Task: estimate the GGA-PBE result for Mn [Im-3m, No. 229].
Answer: density of states at the Fermi level 2.072 states/eV per atom and average Fermi velocity 3.426 10⁵ m/s

Task: estimate the GGA-PBEsol result for gamma-TiCu [P4/nmm] (-0.5% biaxial strain in the (100) plane).
Answer: density of states at the Fermi level 0.612 states/eV per atom, average Fermi velocity 3.896 10⁵ m/s, strain energy per atom 0.498 meV per atom and half-trace of the in-plane stress tensor (compression negative) -0.863 GPa

Task: estimate the GGA-PBE result for MnTe [Fm-3m, No. 225] (under biaxial strain of +1.5% in the (111) plane, other dimensions fixed) (remark: not the ground state).
Answer: density of states at the Fermi level 0.709 states/eV per atom, average Fermi velocity 5.200 10⁵ m/s, near-EF spin polarization -31.63 %, maximum local spin moment 4.071 μB and half-trace of the in-plane stress tensor (compression negative) 1.495 GPa
As measured, unstrained MnTe (NiAs type, P63/mmc) has an ordered moment of 5 μB (for Mn).

Q: What does GGA-PBE give for IrCoAl₂ [P2₁, No. 4]?
A: The density of states at the Fermi level is 0.571 states/eV per atom, the near-EF spin polarization is -13.34 % and the maximum local spin moment is 0.524 μB.

Q: What does GGA-PBEsol give for Ni [Fm-3m, No. 225]?
A: The density of states at the Fermi level is 1.683 states/eV per atom, the average Fermi velocity is 2.875 10⁵ m/s, the near-EF spin polarization is -80.48 % and the maximum local spin moment is 0.616 μB.
In the lab, Ni (Fm-3m) shows an ordered moment of 0.62 μB (for Ni, neutron scattering).

Task: estimate the r²SCAN result for Au₇Ag [Pmmm, No. 47] (+0.75% uniaxial deformation along [001]).
Answer: density of states at the Fermi level 0.275 states/eV per atom

Task: estimate the GGA-PBE result for CoPd₃Si₄ [Pm, No. 6] (-1.2% biaxial strain parallel to (001)).
Answer: density of states at the Fermi level 0.277 states/eV per atom

Task: estimate the GGA-PBE result for CuAsH4 [Cmmm].
Answer: density of states at the Fermi level 0.169 states/eV per atom